{"formula": "Mo₅B₂P", "sg": "Fmmm", "case": "S_P, 1 in every 4 substituted", "xc": "MACE-MPA-0 (machine-learned potential)", "substitution energy [eV]": 1.30}
{"formula": "FeGa5", "sg": "I4/mcm", "case": "Mn substituting for Fe, 1 in 8", "xc": "DFT-PBEsol", "substitution energy [eV]": 0.24}
{"formula": "La₂SSe₂", "sg": "Cmcm", "xc": "BEEF-vdW", "median energy of the optical transitions [eV]": 4.789}
{"formula": "rocksalt indium nitride", "sg": "Fm-3m", "case": "Pd_In, with 12.5% palladium", "xc": "PBEsol+DMFT", "largest lasting moment of a d shell in the paramagnet [μB]": 0.118, "largest instantaneous moment of a d shell [μB]": 1.037}
{"formula": "Zn₂CuBa(11-20) surface", "sg": "R-3m", "case": "6.4 Å thin film", "xc": "DFT (r2SCAN)", "surface energy [J/m2]": 0.77}
{"formula": "AlFe₆Ge", "sg": "P4/mmm", "case": "Si_Ge, 1 in every 4 substituted", "xc": "DFT-PBEsol", "substitution energy [eV]": -0.63}
{"formula": "AlIn₄P₄As(1 0 0) surface", "sg": "I-4m2", "case": "4.1 Å thin film", "xc": "HSE03", "computed smallest direct gap [eV]": 2.139}
{"formula": "ZnCu₄Ca₂Ge₃", "sg": "P-4m2", "case": "Ga_Zn, 1 in every 4 substituted", "xc": "vdW-DF2", "remark": "doubtful: it includes the strain energy of another functional's geometry", "substitution energy [eV]": -0.01}
{"formula": "NaCl-type yttrium monoselenide", "case": "Te_Se, 1 in every 27 substituted", "xc": "AM05", "density of states within about 0.4 eV of the Fermi level [states/eV per atom]": 0.478}
{"formula": "Cd2STe", "sg": "Pmn21", "xc": "hybrid DFT (HSE06)", "volume [Å³/atom]": 30.0}
{"formula": "InRh₂Pu₂", "sg": "P4/mbm", "xc": "DFT (LDA)", "volume [Å³/atom]": 19.5}
{"formula": "monoclinic cobalt metagermanate", "xc": "PET-OMat-S (machine-learned potential)", "volume [Å³/atom]": 11.4, "experiment": "volume 11.11 Å³/atom (diffraction)"}